DFT results

Formula	Space group	System	Functional	Result	expt.
Co	Fm-3m	-	SevenNet-l3i5 (machine-learned potential)	volume 10.9 Å³ per atom	volume 11.13 Å³/atom (291 K, diffraction)
Ni1 Pd1 Si1	P-62m	-	PBEsol	lattice constant a 6.093 Å; lattice constant c 3.445 Å; density 8.689 g/cm³; mean distance to the nearest neighbour 2.355 Å	-
O2 Si1	Pna21	-3% equibiaxial strain in (001)	non-SCC DFTB (tight binding)	volume 13.2 Å³ per atom	unstrained O2 Si1 (P3221): volume 12.56 Å³/atom (diffraction)
Al2 Mg1 O6 Pb1	P4/mmm	under 1.5 GPa pressure	LAK	density of states within about 0.2 eV of the Fermi level 0.634 states/eV per atom	-
Mo1 Si4 W1	P2	-	PBEsol	volume 13.3 Å³ per atom	-
CaHgI3	R3c	-	PBE+D3(BJ)	calculated band gap 0.00 eV	-
Hf1 O8 Zr3	C222	-	r²SCAN+D3(BJ)-ATM	calculated smallest direct gap 4.625 eV	-
Ni3 Pd1	C2/m	-	PBE	lattice constant a 8.116 Å; lattice constant b 3.651 Å; lattice constant c 7.305 Å; density 9.693 g/cm³; mean distance to the nearest neighbour 2.498 Å; β of the conventional cell 116.6 °	-